Computed values

NiMg (space group Pm-3m)
functional: GGA-PBEsol
computed VBM–CBM gap: 0.00 eV

Ge3Si (space group Pmn21)
functional: r²SCANh
computed VBM–CBM gap: 0.83 eV

SiP2O7 (space group P2_1/c)
functional: r²SCAN
computed VBM–CBM gap: 6.25 eV

NaInSe2 (space group R-3m)
functional: HSE06@PBE
computed VBM–CBM gap: 1.80 eV

(100) Ga4AlAs5 surface (space group I-4), 4.5 Å thick film
functional: GGA-PBEsol
computed VBM–CBM gap: 0.00 eV
observed: Al0.2Ga0.8As (alloy, F-43m): band gap 1.7 eV (film, host layers of quantum well solar cell)

(010) ScInN2 surface (space group C2/m), 6.5 Å thick film
functional: GGA-PBE
computed VBM–CBM gap: 0.31 eV

GaBSb2 (space group P3m1)
functional: optB88-vdW
computed VBM–CBM gap: 0.00 eV

(100) LiFeP surface (space group P4/nmm), 9.2 Å thick film
functional: GGA-PBEsol
remark: doubtful
computed VBM–CBM gap: 0.00 eV

CdSnS2 (space group R3m), 2D sheet, 2 layers thick
functional: r²SCAN+D3(BJ)
computed VBM–CBM gap: 0.74 eV

LiZnN, (110)-oriented slab, ≈10 Å thick, Li → In substitution at the outermost Li sites
functional: GGA-PBE
computed VBM–CBM gap: 0.87 eV

GaAlP2, (11-20)-oriented slab, slab thickness ca. 8 Å, Miller indices {110} in the underlying cubic lattice, As substitution at the outermost P positions
functional: HSE06@PBE
computed VBM–CBM gap: 1.73 eV

GeBi2Te4 (space group R-3m)
functional: GGA-PBE
computed VBM–CBM gap: 0.52 eV
observed: band gap 0.18 eV

(10-10) NiFe surface (space group R-3m), 5.0 Å thick film
functional: GGA-PBEsol
computed VBM–CBM gap: 0.00 eV

AlWRu (space group P3m1)
functional: GGA-PBE
computed VBM–CBM gap: 0.00 eV

(11-20) K2PtC2 surface (space group P-3m1), 5.1 Å thick film
functional: vdW-DF-C09
remark: doubtful: the pseudopotential, basis or grid may have caused an error
computed VBM–CBM gap: 1.19 eV

(11-20) HgCd surface (space group R-3m), 7.1 Å thick film
functional: GGA-PBEsol
computed VBM–CBM gap: 0.00 eV

Cu8O2SeS (space group F-43m)
functional: GGA-PBE
computed VBM–CBM gap: 1.03 eV

LiAlSe2 (space group I-42d)
functional: r²SCAN
computed VBM–CBM gap: 3.54 eV
observed: LiAlSe2 (Pna21): band gap 3.6 eV (powder, optical band gap)

YAl4N5 (space group C2/m)
functional: HSE
computed VBM–CBM gap: 3.04 eV

(11-20) CdBe4S3Se2 surface (space group R3m), 5.4 Å thick film
functional: r²SCAN
computed VBM–CBM gap: 2.89 eV

SbGa2AlP4 (space group C2)
functional: GGA-PBEsol
computed VBM–CBM gap: 0.00 eV

(11-20) CoNiSi4 surface (space group R-3m), 3.8 Å thick film
functional: GGA-PBEsol
computed VBM–CBM gap: 0.00 eV

(11-20) CsKPtCl3Br3 surface (space group R3m), 3.7 Å thick film
functional: HSEsol
computed VBM–CBM gap: 3.19 eV

(110) MoGeSi surface (space group I4mm), 4.6 Å thick film
functional: r²SCAN
computed VBM–CBM gap: 0.00 eV